{"formula": "rhombohedral GeBiTe3", "sg": "R-3", "xc": "DD-r2SCANH", "calculated band-gap energy [eV]": 0.89}
{"formula": "rhombohedral Ga2NP", "sg": "R3m", "xc": "HISS", "calculated band-gap energy [eV]": 0.00}
{"formula": "GeSH2", "sg": "Cm", "xc": "r2SCANh", "calculated band-gap energy [eV]": 2.94}
{"formula": "trigonal TiSnS4", "sg": "P3m1", "case": "(0001) in-plane biaxial strain of -1%", "xc": "rVV10", "calculated band-gap energy [eV]": 0.43}
{"formula": "cubic BeCd3Se4", "sg": "P-43m", "xc": "GW (G0W0 from r2SCAN)", "calculated band-gap energy [eV]": 2.26}
{"formula": "HfTiVN3", "sg": "P3m1", "case": "+1.6% biaxial strain in the (0001) plane", "xc": "r2SCAN", "calculated band-gap energy [eV]": 0.00}
{"formula": "rhombohedral Si2Te3", "sg": "R-3m", "xc": "rVV10", "calculated band-gap energy [eV]": 0.00, "measured": "Si2Te3 (P-31c): band gap = 2.2 eV"}
{"formula": "tetragonal Mg2HfZr3In6", "sg": "I4mm", "xc": "r2SCAN", "calculated band-gap energy [eV]": 0.00}
{"formula": "GaAl7N8", "sg": "P3m1", "xc": "HISS+SOC", "calculated band-gap energy [eV]": 5.80}
{"formula": "BaHg2", "sg": "Imma", "xc": "PBEsol", "calculated band-gap energy [eV]": 0.00}
{"formula": "anticotunnite Li2S", "case": "(100) in-plane biaxial strain of -1.5%, no out-of-plane cell relaxation", "xc": "PBEsol", "calculated band-gap energy [eV]": 3.73}
{"formula": "monoclinic Sr2MgPbS4", "sg": "P2/m", "xc": "r2SCAN", "calculated band-gap energy [eV]": 2.52}
{"formula": "Ag2HgBr2I2", "sg": "P1", "xc": "GW (G0W0 from r2SCAN)", "calculated band-gap energy [eV]": 2.77}
{"formula": "tetragonal Mo2NbSb", "sg": "P4_2/mmc", "xc": "SOGGA11", "calculated band-gap energy [eV]": 0.00}
{"formula": "orthorhombic InGaPSb", "sg": "Pmm2", "case": "lattice parameters set to InGaAsSb values", "xc": "N12", "calculated band-gap energy [eV]": 0.00}
{"formula": "tetragonal Ta2Se", "sg": "P4/nmm", "case": "uniaxial [110] strain of -2.4%, laterally clamped", "xc": "rVV10", "calculated band-gap energy [eV]": 0.00, "measured": "unstrained Ta2Se (P4/nmm): band gap = 0 eV (a metal, no gap)"}